First-principles data

UTa2O7 (Imma, orthorhombic) / r2SCAN+U / bulk elastic modulus 155 GPa
cubic perovskite strontium ferrate(IV) (Pm-3m, cubic) / r2SCAN meta-GGA / bulk elastic modulus 156 GPa; vs expt.: bulk modulus = 146 GPa